Task: estimate the r²SCAN+U result for Pt2VO6 (C2/m).
Answer: density 9.01 g/cm3 and decomposition energy ΔE$_d$ (compound minus competing phases) 28 meV atom⁻¹

Q: What does r²SCAN+rVV10, with independent particles give for Cd$_2$InBi$_5$ (No. 8)?
A: The Im(ñ) of the film at 193 nm is 1.93, the 193 nm refractive index (RI) of the film is 0.49 and the thickness needed to block 193 nm light to OD 3 is 61 nm.

Task: estimate the r²SCAN+rVV10 result for CsSbTe$_4$ (No. 14).
Answer: heat of formation -0.39 eV atom⁻¹

Task: estimate the rev-vdW-DF2 result for Ge$_2$Te$_3$ (No. 166).
Answer: heat of formation -0.03 eV atom⁻¹

Task: estimate the r²SCAN+U result for nickel molybdate (No. 63).
Answer: mean atomic volume 12.7 Å³/atom

Q: What does HSE06 give for CsYNi$_4$Hf$_4$Te$_{10}$ (No. 8) (temperature: 300)?
A: The κ$_L$ along the highest-κ$_L$ direction (BTE, HSE06, 300 K) is 1.66 W/(m K), the average lattice thermal conductivity without isotope scattering at room temperature from the Boltzmann transport equation using HSE06 is 1.01 W/(m K), the four-phonon scattering rate normalized to the total rate for heat-carrying phonons at room temperature (BTE at the HSE06 level) is 10.7 %, the phonon mean free path at which the normalized cumulative κ$_L$ reaches 0.5 (BTE with HSE06, T = 300 K) is 29.0 nm, the 300 K lattice thermal conductivity (LTC) along a from the Peierls–Boltzmann equation using HSE06 is 1.66 W/(m K) and the b-axis lattice thermal conductivity at room temperature (HSE06, phonon BTE) is 1.26 W/(m K).

Q: What does r²SCAN give for the (11-22) surface of YGeAsO6 (P312)?
A: The surface energy γ is 1.25 J/m².

Task: estimate the r²SCAN result for MgP$_2$N$_4$ (No. 122).
Answer: heat of formation -0.65 eV atom⁻¹

Task: estimate the HSE06 result for hafnium carbodiimide (No. 15).
Answer: calculated E$_{gap}$ 3.44 eV

Q: What does r²SCAN give for SrCaNi$_2$H$_6$ (No. 123)?
A: The mean atomic volume is 9.2 Å³/atom.

Q: What does r²SCAN+rVV10 give for the (012) surface of TlHg2Cl5 (P21/m)?
A: The surface energy γ is 0.22 J/m².

Task: estimate the r²SCAN result for the (010) surface of ScHf3N (Pmn21).
Answer: surface energy γ 1.63 J/m²

Task: estimate the r²SCANh result for In2Si2O7 (P21/c).
Answer: heat of formation -2.53 eV atom⁻¹

Task: estimate the r²SCAN result for Ga$_3$PTe$_3$ (No. 7).
Answer: mean atomic volume 27.7 Å³/atom

Q: What does r²SCAN+rVV10 give for PrNdTe$_2$ (No. 164)?
A: The G is 29 GPa and the elastic modulus (E) is 75 GPa.

Task: estimate the r²SCAN+U result for ferrous titanate (No. 33).
Answer: heat of formation -2.54 eV atom⁻¹
Experiment gives FeTiO3 (R-3) a formation enthalpy of -1246.4 kJ/mol (298 K).

Q: What does Meep, on r²SCAN give for CoFe$_2$N$_3$ (No. 44)?
A: The extinction ratio of the wire-grid polariser at a wavelength of 193 nm is 12.8 dB and the TM transmittance of the wire-grid polarizer at 193 nm is 24 %.

Q: What does r²SCANh, of the electrons alone, at long wavelengths give for Ga$_3$AlGeTe$_4$ (No. 1)?
A: The birefringence magnitude is 0.034 and the refraction index is 3.042.

Task: estimate the r²SCAN result for a (311)-oriented surface of Cu$_6$TaNbTe$_8$ (No. 216) (remark: may be polar).
Answer: surface energy γ 0.54 J/m²

Task: estimate the r²SCAN result for the (11-1) surface of Ba5YO6 (C2/m).
Answer: surface energy γ 0.50 J/m²

Q: What does r²SCAN+rVV10 give for hexagonal nickel(II) telluride?
A: The mean atomic volume is 18.0 Å³/atom.
Experimentally, it has a volume of 18.15 Å³/atom (diffraction).

Q: What does r²SCAN give for TaNbC$_2$ (No. 194)?
A: The density is 11.09 g/cm3, the cohesive energy per atom is 8.09 eV atom⁻¹ and the density of states at the Fermi energy is 0.174 per eV per atom.

Task: estimate the r²SCAN result for ThSi$_3$O$_8$ (No. 12).
Answer: B$_0$ 129 GPa

Q: What does r²SCAN+D4 give for Ta$_2$O$_3$(SeO$_3$)$_2$ (No. 12)?
A: The B$_0$ is 97 GPa.